r2SCAN50 gives rock-salt ZnO in Fm-3m (+0.5% uniaxial strain along [001]) a theoretical energy gap of 6.62 eV. In experiments on unstrained ZnO (phase not stated), the band gap is 3.2 eV (probably optical gap).
SCAN0 gives NaAlSnTe2Se2 in C2 a theoretical energy gap of 3.22 eV.
LDA predicts that Fe2Co2Al in R-3m has a theoretical energy gap of 0.00 eV.
HISS gives Sr2CaSbBr3 in P4/mmm a theoretical energy gap of 2.50 eV.
r2SCAN-L predicts that C15 NbCo2 in Fd-3m (+3% uniaxial strain along [111], other dimensions held) has a theoretical energy gap of 0.00 eV. Experimentally, unstrained NbCo2 (MgCu2 type, Fd-3m) has a band gap of 0 eV (a metal, no gap).
Hartree-Fock+SOC predicts that Sr2HfS4 in Pbam (under uniaxial strain of +0.5% in the [010] direction) has a theoretical energy gap of 8.75 eV.
r2SCAN gives Ga3P2As in I-4m2 ((001) in-plane biaxial strain of -2%) a theoretical energy gap of 1.53 eV.
r2SCAN+D3(BJ) predicts that K2NiF4-type Rb2MgF4 in I4/mmm (under uniaxial strain of +2% in the [100] direction) has a theoretical energy gap of 7.37 eV.
CAM-B3LYP predicts that CdBe4S2Se3 in Imm2 (under uniaxial strain of +1.5% in the [010] direction) has a theoretical energy gap of 6.05 eV.
MS-PBEl gives Ti2CGe MAX phase a theoretical energy gap of 0.00 eV. Experiment gives it a band gap of 0 eV (a metal, no gap).
r2SCAN gives Hf2VRu in P4/mmm (remark: not the ground state) a theoretical energy gap of 0.00 eV.
HSEsol predicts that ZrS2 in R-3m (at 1 GPa) has a theoretical energy gap of 1.30 eV. Experiment gives ZrS2 (1T, P-3m1) at ambient pressure a band gap of 1.68 eV.
PBEsol gives MoCo4Al3 in P4/mmm a theoretical energy gap of 0.00 eV.
DD-r2SCANH predicts that BaPdO3 in R-3 has a theoretical energy gap of 2.16 eV.
r2SCAN gives Zr3Sc2Zn in P4/mmm a theoretical energy gap of 0.00 eV.
HSE06 predicts that NbNiB in P-62m has a theoretical energy gap of 0.00 eV.